HSE12s gives MoN in P6₃/mmc, hexagonal an average volume per atom of 9.7 Å3/atom. In the lab, MoN (P63mc) shows a volume of 10.01 Å³/atom (diffraction).